Computed values

[GW (G0W0 from PBEsol)] wurtzite BAs [P63mc]: calculated direct band gap = 2.944 eV [measured: BAs (zinc blende, F-43m): smallest direct gap = 4.12 eV (300 K, spectroscopic ellipsometry)]